{"compound": "ordered Ge0.6Si0.4", "space_group": "I4_1/amd", "system": "neutral Si antisite on the Ge site (next to 4 Ge), 30-atom cell", "method": "DFT (PBEsol)", "calculated largest gap near E_F [eV]": 0.313, "calculated occupied-unoccupied gap [eV]": 0.313, "lab value": "Ge0.6Si0.4 (alloy, amorphous): optical gap 1.41 eV (film, hydrogenated alloy)"}
{"compound": "wurtzite CdS", "space_group": "P6_3mc", "system": "substitutional Lu on the Cd site, 1 in 18", "method": "HSE06 hybrid DFT", "calculated largest gap near E_F [eV]": 2.167, "calculated occupied-unoccupied gap [eV]": 0.000, "lab value": "undoped CdS (P63mc): band gap 2.4 eV (bulk)"}
{"compound": "Ag3NO3Se", "space_group": "R3c", "system": "substitutional Sn on the N site, 1 in 4", "method": "HSE06 hybrid DFT", "calculated largest gap near E_F [eV]": 0.888, "calculated occupied-unoccupied gap [eV]": 0.000}
{"compound": "BiRhBr6", "system": "two-dimensional crystal", "method": "vdW-DF2", "calculated largest gap near E_F [eV]": 1.612, "calculated occupied-unoccupied gap [eV]": 1.612}
{"compound": "ScInO3", "space_group": "R3", "method": "HISS", "calculated largest gap near E_F [eV]": 5.690, "calculated occupied-unoccupied gap [eV]": 5.690}
{"compound": "NaAgTl2F6", "space_group": "R3", "system": "substitutional In on the Tl site (6-fold site), 1 in 6", "method": "DFT (PBEsol)", "calculated largest gap near E_F [eV]": 1.765, "calculated occupied-unoccupied gap [eV]": 1.765}
{"compound": "BaPdAsO5", "space_group": "C2/c", "system": "Te substituting for As, 1 in 4", "method": "MN12-SX", "calculated largest gap near E_F [eV]": 1.139, "calculated occupied-unoccupied gap [eV]": 0.000}
{"compound": "kagome-staircase Ni3V2O8", "system": "substitutional Ru on the vanadium site, 1 in 4", "method": "r2SCAN meta-GGA", "remark": "doubtful", "calculated largest gap near E_F [eV]": 0.294, "lab value": "undoped Ni3V2O8 (Kagome staircase, Cmce): band gap 2.29 eV (single crystal, 300 K, optical absorption)"}
{"compound": "AgNi2AsO6", "space_group": "R3", "system": "substitutional Zn on the Ag site, 1 in 4", "method": "B3LYP", "remark": "doubtful", "calculated largest gap near E_F [eV]": 0.565, "calculated occupied-unoccupied gap [eV]": 0.565}
{"compound": "ordered Rb0.5Li0.5Cl", "space_group": "P4/nmm", "system": "neutral native Cl interstitial, 32-atom cell", "method": "GW (G₀W₀@r2SCAN)", "remark": "doubtful", "calculated largest gap near E_F [eV]": 3.501}
{"compound": "Cd5ZnS4Te2", "space_group": "P3m1", "method": "GW (G₀W₀@r2SCAN)", "calculated largest gap near E_F [eV]": 0.585, "calculated occupied-unoccupied gap [eV]": 0.585}
{"compound": "La2NiZnO6", "space_group": "C2/m", "system": "neutral interstitial H atom, 40-atom cell", "method": "r2SCAN meta-GGA", "calculated largest gap near E_F [eV]": 0.655, "calculated occupied-unoccupied gap [eV]": 0.198}
{"compound": "cubic SrTiO3", "method": "DFT (PBEsol)", "calculated largest gap near E_F [eV]": 1.853, "calculated occupied-unoccupied gap [eV]": 1.853, "lab value": "band gap 3.2 eV (bulk)"}
{"compound": "YSc4AlN6", "space_group": "Pm", "system": "neutral Al antisite on the Sc site (site 2 of 4), 24-atom cell", "method": "HSE06 hybrid DFT", "calculated largest gap near E_F [eV]": 1.442, "calculated occupied-unoccupied gap [eV]": 1.442}
{"compound": "Li3VOF5", "space_group": "P1", "method": "DFT (PBEsol)", "calculated largest gap near E_F [eV]": 3.274, "calculated occupied-unoccupied gap [eV]": 1.102}
{"compound": "SiO2", "space_group": "Ibam", "system": "substitutional Ir on the Si site (site 1 of 2), 16.7% Ir", "method": "LAK", "remark": "doubtful", "calculated largest gap near E_F [eV]": 0.884, "lab value": "undoped SiO2 (phase not stated): band gap 8.8 eV (approximate value)"}
{"compound": "Cu2ZnSiSe2Te2", "space_group": "C2", "system": "substitutional In on the Zn site, 25% In", "method": "r2SCAN+rVV10", "remark": "doubtful", "calculated largest gap near E_F [eV]": 0.268}
{"compound": "cubic Mg2Ge", "method": "HSE06 hybrid DFT", "calculated largest gap near E_F [eV]": 0.513, "calculated occupied-unoccupied gap [eV]": 0.513, "lab value": "band gap 0.53 eV (300 K, indirect)"}
{"compound": "ordered PbSe0.25Te0.75", "space_group": "Pm", "system": "neutral Se antisite on the Te site (site 1 of 3), 32-atom cell", "method": "DD-r2SCANH", "calculated largest gap near E_F [eV]": 0.709, "calculated occupied-unoccupied gap [eV]": 0.709}
{"compound": "tetragonal PbTiO3", "space_group": "P4mm", "system": "Sc substituting for Pb, 1 in 8", "method": "HSE06 hybrid DFT", "calculated largest gap near E_F [eV]": 2.451, "calculated occupied-unoccupied gap [eV]": 0.694, "total spin moment per cell [Bohr magnetons]": 1, "maximum local spin moment [Bohr magnetons]": 0.333}
{"compound": "Ba3In2O5Se", "space_group": "P4/mmm", "system": "substitutional P on the Se site, 1 in 4", "method": "HSE06 hybrid DFT", "calculated largest gap near E_F [eV]": 0.522, "calculated occupied-unoccupied gap [eV]": 0.000, "total spin moment per cell [Bohr magnetons]": 1, "maximum local spin moment [Bohr magnetons]": 0.751}
{"compound": "chalcopyrite ZnSiP2", "space_group": "I-42d", "system": "Br substituting for P, 1 in 16", "method": "DD-r2SCANH", "calculated largest gap near E_F [eV]": 0.982, "calculated occupied-unoccupied gap [eV]": 0.659, "lab value": "undoped ZnSiP2 (chalcopyrite, I-42d): band gap 2.07 eV"}
{"compound": "Cs2Sr2PAs", "space_group": "P4mm", "system": "Si substituting for As, 25% Si", "method": "HSE06 hybrid DFT", "calculated largest gap near E_F [eV]": 0.832, "calculated occupied-unoccupied gap [eV]": 0.832, "total spin moment per cell [Bohr magnetons]": 1}
{"compound": "Cd3S2Te", "space_group": "Cm", "system": "substitutional Cl on the S site (site 4 of 4), 1 in 12", "method": "HSE06 hybrid DFT", "calculated largest gap near E_F [eV]": 1.351, "calculated occupied-unoccupied gap [eV]": 0.000}